Simulation summary

beryllium monoxide (BeO) (P63/m, #176) by PET-OMAD-S (machine-learned potential) => directionally averaged lattice thermal conductivity κL at 300 K 82.28 W/(m K), in-plane (⊥ c) lattice thermal conductivity at 300 K 55.95 W/(m K), phonon thermal conductivity along the c-axis at 300 K 134.9 W/(m K), mean phonon thermal conductivity κph at 300 K, excluding phonon-isotope scattering 82.52 W/(m K) [observed: BeO (P63mc): thermal conductivity = 2.5 W/(cm K) (approximate), thermal conductivity = 270 W/(m K) (ceramic, 298 to 573 K); BeO (bromellite, P63mc): thermal conductivity = 370 W/(m K) (in the basal plane)]
MgSnSe2 (R-3m) by PET-OMAD-S (machine-learned potential) => directionally averaged lattice thermal conductivity κL at 300 K 1.984 W/(m K), in-plane (⊥ c) lattice thermal conductivity at 300 K 1.842 W/(m K), phonon thermal conductivity along the c-axis at 300 K 2.268 W/(m K), mean phonon thermal conductivity κph at 300 K, excluding phonon-isotope scattering 2.010 W/(m K)
Cu2ZnSnO4 (C2/m, #12) by DFT (r2SCAN) (remark: doubtful: two programs disagree under PBEsol) => directionally averaged lattice thermal conductivity κL at 300 K 11.59 W/(m K), mean phonon thermal conductivity κph at 300 K, excluding phonon-isotope scattering 11.81 W/(m K)
4H-SnS2 (P63mc) by PET-MAD-S 1.6+D3(BJ) (machine-learned potential) => directionally averaged lattice thermal conductivity κL at 300 K 8.882 W/(m K), in-plane (⊥ c) lattice thermal conductivity at 300 K 12.79 W/(m K), phonon thermal conductivity along the c-axis at 300 K 1.070 W/(m K), mean phonon thermal conductivity κph at 300 K, excluding phonon-isotope scattering 9.088 W/(m K) [observed: SnS2 (P-3m1): thermal conductivity = 3.45 W/(m K) (nanostructure, 16 nm, in the basal plane, 295 K, microfabricated thermoelectric measurement platform)]
Pb3Se2Te (P-3m1, #164) by PET-OMAD-S (machine-learned potential) => directionally averaged lattice thermal conductivity κL at 300 K 1.273 W/(m K), in-plane (⊥ c) lattice thermal conductivity at 300 K 1.320 W/(m K), phonon thermal conductivity along the c-axis at 300 K 1.178 W/(m K), mean phonon thermal conductivity κph at 300 K, excluding phonon-isotope scattering 1.275 W/(m K)
Cd3Hg2S3Se2 (R3m, #160) by DFT (PBEsol) (remark: doubtful) => directionally averaged lattice thermal conductivity κL at 300 K 1.584 W/(m K), phonon thermal conductivity along the c-axis at 300 K 0.850 W/(m K), mean phonon thermal conductivity κph at 300 K, excluding phonon-isotope scattering 1.605 W/(m K)
AlScN2 (P-4m2, #115) by PET-OMat-S (machine-learned potential) => directionally averaged lattice thermal conductivity κL at 300 K 87.17 W/(m K), in-plane (⊥ c) lattice thermal conductivity at 300 K 99.29 W/(m K), phonon thermal conductivity along the c-axis at 300 K 62.94 W/(m K), mean phonon thermal conductivity κph at 300 K, excluding phonon-isotope scattering 87.24 W/(m K)
Cu3Sc2AlO6 (C2/m, #12) by PET-MAD-S 1.6 (machine-learned potential) => directionally averaged lattice thermal conductivity κL at 300 K 19.26 W/(m K), mean phonon thermal conductivity κph at 300 K, excluding phonon-isotope scattering 19.49 W/(m K)
cubic perovskite rubidium trifluorozincate (Pm-3m, #221) by PET-MAD-S 1.6 (machine-learned potential) => directionally averaged lattice thermal conductivity κL at 300 K 3.591 W/(m K), mean phonon thermal conductivity κph at 300 K, excluding phonon-isotope scattering 3.612 W/(m K)
InGaAlAs3 (C2221, #20) by DFT (PBEsol) (remark: doubtful) => directionally averaged lattice thermal conductivity κL at 300 K 15.09 W/(m K), mean phonon thermal conductivity κph at 300 K, excluding phonon-isotope scattering 15.14 W/(m K)
wurtzite gallium monoarsenide, biaxial ε∥ = -0.5%, (11-20) plane by DFT (r2SCAN) (remark: doubtful: two programs disagree under PBEsol) => directionally averaged lattice thermal conductivity κL at 300 K 39.98 W/(m K), phonon thermal conductivity along the c-axis at 300 K 40.34 W/(m K), mean phonon thermal conductivity κph at 300 K, excluding phonon-isotope scattering 40.90 W/(m K) [observed: GaAs (F-43m): thermal conductivity = 0.45 W/(cm K), or 45 W/(m K) (n-type); unstrained GaAs (F-43m): thermal conductivity = 46 W/(m K) (typical value)]
sphalerite-type cadmium(II) selenide by DFT (PBEsol) => directionally averaged lattice thermal conductivity κL at 300 K 9.187 W/(m K), mean phonon thermal conductivity κph at 300 K, excluding phonon-isotope scattering 9.538 W/(m K) [observed: CdSe (wurtzite, P63mc): thermal conductivity = 0.09 W/(cm K) (300 K)]